DFT results

Mg2CdZn3Te6 (P3m1) by r2SCAN => theoretical density 6.145 g/cm³, mean NN distance 2.914 Å, unit-cell parameter a 4.138 Å, cell length c 20.46 Å, average nearest-neighbor distance at the 6-coordinate Te site 2.936 Å
BaGeP2 (I-42d) by r2SCAN => theoretical density 4.351 g/cm³, mean NN distance 2.563 Å, unit-cell parameter a 7.211 Å, cell length c 7.984 Å, average nearest-neighbor distance at the 4-coordinate Ba site 3.241 Å
HfCu2In (Fm-3m) by rMS-RPBEl => calculated VBM–CBM gap 0.0 eV
ScTiRh (P4/nmm), on the lattice of ScTiCu by BEEF-vdW => N(E) within ~0.2 eV of EF 1.102 states/eV per atom
CsLiSO4 (F-43m) by SevenNet-0 (machine-learned potential) (remark: without LO-TO splitting) => highest Γ-point phonon frequency 1051 1/cm
Ca2MgN2 (C2/m), (001) in-plane biaxial strain of +0.5% by HSE06 (remark: without LO-TO splitting) => highest Γ-point phonon frequency 576 1/cm
ZnSe (Fm-3m) by r²SCAN+D3(BJ) => average volume per atom 18 Å3/atom; vs experiment: ZnSe (F-43m): volume 22.55 Å³/atom (diffraction)
LaPdGa2Si (I4mm) by PBEsol => average volume per atom 19 Å3/atom
Sr3Lu2Ag2O5Se2 (I4/mmm) by r²SCAN+D3(BJ) (remark: without LO-TO splitting) => highest Γ-point phonon frequency 726 1/cm
Sc3VO4Br4 (Fmm2), external pressure of 6 GPa by rVV10 (remark: without LO-TO splitting) => highest Γ-point phonon frequency 673 1/cm
ScNi4Al (Cmmm) by HSE03 => calculated VBM–CBM gap 0.0 eV
LaZrAg2Sb2 (P-3m1) by PBEsol => elastic tensor component C33 84.11 GPa, elastic tensor component C44 50.32 GPa, orientationally averaged unscreened plasma frequency 3.063 eV, ab-plane unscreened plasma frequency 2.610 eV, ħω_p,c 3.811 eV, orientationally averaged ρλ figure of merit 22.80 10⁻¹⁶ Ω m²
MgCd3SeTe3 (Amm2) by HSE06 => electron effective mass m* 0.13 mₑ
Cs2NaZnF6 (Fm-3m), external pressure of 16 GPa by vdW-DF-C09 => frequency of the lowest Γ-point optical mode (negative values denote imaginary frequencies) 95.89 1/cm
HP-clinoenstatite MgSiO3, (001) in-plane biaxial strain of -2.25%, no out-of-plane cell relaxation by PET-OMat-S (machine-learned potential) (remark: without LO-TO splitting) => highest Γ-point phonon frequency 1060 1/cm; vs experiment: unstrained MgSiO3 (R-3): highest zone-centre phonon 802 cm⁻¹ (powder, 293 K, Raman spectroscopy)
BaPdSb2 (Cmcm) by optPBE-vdW (remark: doubtful) => N(E) within ~0.2 eV of EF 0.344 states/eV per atom